Calculated properties

According to DFT-r2SCAN, trigonal Pt₂Ga₂Al (P-3m1, No. 164) has a basal-plane ρe-ph at room temperature of 7.930 μΩ cm, a phonon-limited electrical resistivity ρc at room temperature of 12.26 μΩ cm, a total EPC strength λ of 0.245 and an electron mean free path at room temperature of 19.15 nm. According to DFT-r2SCAN, hexagonal ZrNiZnAl (P-6m2, No. 187) has a basal-plane ρe-ph at room temperature of 33.75 μΩ cm, a phonon-limited electrical resistivity ρc at room temperature of 46.81 μΩ cm, a total EPC strength λ of 0.263 and an electron mean free path at room temperature of 8.049 nm. At the DFT-r2SCAN level, tetragonal YRuZn₂ (I4/mmm, No. 139) shows a basal-plane ρe-ph at room temperature of 16.33 μΩ cm, a phonon-limited electrical resistivity ρc at room temperature of 21.14 μΩ cm, a total EPC strength λ of 0.333 and an electron mean free path at room temperature of 8.521 nm. According to DFT-r2SCAN, W2RuIr (I4/mmm) has a basal-plane ρe-ph at room temperature of 10.43 μΩ cm, a phonon-limited electrical resistivity ρc at room temperature of 14.59 μΩ cm, a total EPC strength λ of 0.584 and an electron mean free path at room temperature of 6.282 nm. At the DFT-r2SCAN level, Hf2GaC (P63/mmc) shows a basal-plane ρe-ph at room temperature of 13.90 μΩ cm, a phonon-limited electrical resistivity ρc at room temperature of 69.85 μΩ cm, a total EPC strength λ of 0.286 and an electron mean free path at room temperature of 9.885 nm. According to DFT-r2SCAN, trigonal LaAu₂AgGa₂ (P-3m1, No. 164) has a basal-plane ρe-ph at room temperature of 26.75 μΩ cm, a phonon-limited electrical resistivity ρc at room temperature of 139.9 μΩ cm, a total EPC strength λ of 0.938 and an electron mean free path at room temperature of 4.111 nm. At the DFT-r2SCAN level, hexagonal V₂CGe (P6₃/mmc, No. 194) shows a basal-plane ρe-ph at room temperature of 28.45 μΩ cm, a phonon-limited electrical resistivity ρc at room temperature of 31.80 μΩ cm, a total EPC strength λ of 0.495 and an electron mean free path at room temperature of 4.498 nm. Measurements on it find a resistivity of 21 μΩ cm (295 K). At the DFT-PBEsol level, AlB2-type VB2 (P6/mmm) shows a basal-plane ρe-ph at room temperature of 8.200 μΩ cm, a phonon-limited electrical resistivity ρc at room temperature of 6.155 μΩ cm, a total EPC strength λ of 0.298 and an electron mean free path at room temperature of 10.11 nm. As measured, it has a resistivity of 16 μΩ cm and a resistivity of 13 μΩ cm (295 K, handbook value).